How well do first-principles methods describe Ca2CdAs2 (Cm)?

### Volume
| source | value | notes |
|---|---|---|
| lab | 25.00 Å³/atom | 296 K, diffraction |
| DFT (r2SCAN) | 25.04 Å³/atom | calculated |
| r2SCAN+rVV10 | 24.66 Å³/atom | calculated |

### Band gap
| source | value | notes |
|---|---|---|
| lab | 1.0 eV | UV/vis absorption |
| DFT (r2SCAN) | 1.16 eV | calculated |
| r2SCAN+rVV10 | 1.16 eV | calculated |
| G0W0 with spin-orbit coupling | 1.60 eV | calculated |
| hybrid DFT (HSE06) | 1.38 eV | calculated |